HSE06 hybrid DFT run on Al₂TiTe₄ (R3m) (remark: without spin-orbit coupling) finished: calculated bandgap = 0.06 eV
DFT-LDA run on MnP-type WP (Pnma) finished: mean atomic volume = 14.1 Å3/atom; vs experimental value: volume 14.39 Å³/atom (diffraction)
the study of adsorption in HSE06+D4 (starting from r²SCAN+rVV10's structures) run on RhSiTe (P2₁/c), (100) face, slab: large finished: energy of adsorption of CO from the D4-corrected HSE06 hybrid functional = -1.57 eV
r²SCAN+rVV10 run on Zr5Bi3 (P63/mcm), (11-20) surface finished: work function Φ = 4.17 eV
r2SCAN meta-GGA run on Mn₇Si₁₂ (I4₁22) finished: G = 143 GPa, modulus of elasticity in tension = 335 GPa
r²SCAN+rVV10 run on LiSbTe₂ (R-3m) finished: ρ = 5.65 g/cc, formation energy with respect to competing phases = 22 meV atom⁻¹, cohesion energy = 2.84 eV atom⁻¹
r²SCAN+U, at the ground state's structure run on BaMg₂Ga₂N₄ (P4/m) finished: predicted Ce³⁺ 5d level position below the host CBM = 0.28 eV
r2SCAN meta-GGA run on Ta₃AlN (Cmcm) finished: ρ = 13.44 g/cc, formation energy with respect to competing phases = 74 meV atom⁻¹, cohesion energy = 7.14 eV atom⁻¹, Fermi-level density of states = 0.42 per eV per atom
HSE06 hybrid DFT run on AlSiCN (P3m1) finished: calculated smallest valence-to-conduction band separation at the same k-point = 4.21 eV
r2SCAN meta-GGA run on Li3YPt2In2 (R3m) finished: magnetic moment per atom = 0.00 μB/atom
optB86b-vdW run on K₂PdTl₂ (Cmce) finished: E_form = -0.12 eV atom⁻¹
r²SCAN+rVV10 run on CuCdAlTe3 (Cm), (11-2) surface finished: specific surface energy = 0.51 J m-2
r2SCAN meta-GGA run on AgBiCu15Ga8Al7Te32 (P1), (10-1) surface finished: specific surface energy = 0.37 J m-2
r²SCAN+rVV10 run on KBaFeS₄ (Pnma) finished: maximum local moment m_max = 2.55 Bohr magnetons, magnetisation μ0M = 0.20 T, magnitude of the spin polarisation of the Fermi-level density of states = 100 %, energy by which FM order is favored over the best competing order = 25 meV per magnetic atom
G0W0@r²SCAN run on HgGaS₂Cl (I-4) finished: bandgap calculated with G0W0 = 2.83 eV
r2SCAN meta-GGA run on Li₂YPt₃ (P6/mmm) finished: E_form = -0.82 eV atom⁻¹
r²SCAN+D4 run on Ge₂Sb₂Se₅ (P-3m1) finished: ρ = 5.78 g/cc, formation energy with respect to competing phases = 45 meV atom⁻¹
vdW-DF3-opt2 run on WSeS (Pc) finished: interlayer slip barrier per unit area = 1.82 meV/Å^2
HSE06 hybrid DFT run on MgBeAlF₇ (P2₁3) finished: magnetic moment per atom = 0.00 μB/atom
HSE06 hybrid DFT run on SrLaInSeS₃ (Pnma) finished: calculated smallest valence-to-conduction band separation at the same k-point = 2.48 eV, calculated Eg^SOC = 2.39 eV
r2SCAN meta-GGA run on Cs₅Na₂₄ (I-43m) finished: E_form = 0.04 eV atom⁻¹
r2SCAN meta-GGA run on TlIn₃P₄ (P-43m) finished: magnetic moment per atom = 0.00 μB/atom
r²SCAN+U+rVV10 run on Ag₂CoO₂ (R-3m) finished: magnetic moment per atom = 0.00 μB/atom
r2SCAN meta-GGA run on thoreaulite (SnTa₂O₆) finished: ρ = 8.20 g/cc, formation energy with respect to competing phases = -28 meV atom⁻¹, cohesion energy = 6.77 eV atom⁻¹